Calculations on Pb3Ti2SnO9 in No. 8 with r²SCAN yield a computed smallest direct gap of 3.009 eV.
With HSE, we obtain for Cd6LaSc in No. 123 a density of states within about 0.2 eV of the Fermi level of 0.300 states/eV per atom.
Calculations on TaW4MoAs6 in P3m1 (-1.6% uniaxial strain along [0001]) with r²SCAN yield a lattice constant a of 3.083 Å, a lattice constant c of 25.88 Å, a density of 11.40 g/cm³, a mean distance to the nearest neighbour of 2.504 Å, a shortest distance from W to its first shell of neighbours of 2.497 Å and a longest distance from W to its first shell of neighbours of 2.522 Å.
Calculations on Ta2Ir in I4/mmm (+1% uniaxial strain along [001]) with HSE yield a computed band gap of 0.00 eV.
Calculations on Nb4Mo3Co2 in No. 164 with PET-OMat-S (machine-learned potential) yield a formation energy of 0.03 eV per atom.
With r²SCAN, we obtain for TiFeGa in I4mm (on the lattice of VFeGa) a mean distance to the nearest neighbour of 2.435 Å and a mean distance from the Ti site to its 13 nearest neighbours of 2.669 Å.
Calculations on Ca3PtPd8 in R-3m with r2SCAN+SOC yield a formation energy of -0.61 eV per atom.
With r2SCAN+rVV10, we obtain for SnPd4In in No. 65 a formation energy of -0.50 eV per atom.
With GAM, we obtain for Zn2Cd2S2SeTe in No. 40 an electron effective mass of 0.10 electron masses.
Calculations on Bi2O2Se (bismuth oxyselenide) in No. 139 with DFT-LDA yield a volume of 17.8 Å³ per atom. In experiments on it, the volume is 18.49 Å³/atom (diffraction).
With PBEsol+DMFT, we obtain for cubic BaFeO3 in No. 221 (-1.2% strain applied along the [001] axis) a largest lasting moment of a d shell in the paramagnet of 3.804 μB and a largest instantaneous moment of a d shell of 3.961 μB.
Calculations on Nb3WMo3 in No. 42 with MACE-MPA-0 (machine-learned potential) (remark: without LO-TO splitting) yield a highest zone-center phonon of 237 cm⁻¹.
Calculations on Hf2IrPtCu2Al2 in P-4m2 with GGA-PBEsol yield a density of states within about 0.2 eV of the Fermi level of 0.494 states/eV per atom.
With GGA-PBEsol, we obtain for ZrW2C3 in No. 71 a formation energy of -0.23 eV per atom.
Calculations on Ni2BiSbO8 in No. 44 with HSE yield a magnetic moment of 0.17 μB per atom.
With r²SCAN, we obtain for InPd2SnBi in C2/m a mean distance from the Pd site to its first shell of neighbours of 2.816 Å.